Calculated properties

| formula | space group | system | observed | method | calculated smallest valence-to-conduction band gap at the same k-point [eV] |
|---|---|---|---|---|---|
| cubic BaF2 | Fm-3m | - | smallest direct gap = 11.0 eV (far-UV reflectance) | LDA (VWN) | 6.535 |
| Ba3N2OZn | P4/mmm | - | - | HSE | 1.314 |
| Cd2Mg2S3Te | R3m | (11-20) surface, 10.5 Å thin film | - | HSE12 | 2.659 |
| ReO3-type CaF6Zr | - | (0 0 1) surface, 4.3 Å thin film | - | HISS | 9.181 |
| FLaO3Se | P21/m | (0 0 1) surface, 13.4 Å thin film | - | GGA-PBEsol | 4.115 |
| Ca2O7Ta2 | C2/m | - | - | HSE12+SOC | 6.918 |
| Sr2CeO4 | Pbam | (100) surface, 12.1 Å film | - | sX-LDA | 3.393 |
| SSe3Zn4 | Cm | (0 1 0) surface, 9.8 Å thin film | - | r²SCAN | 2.458 |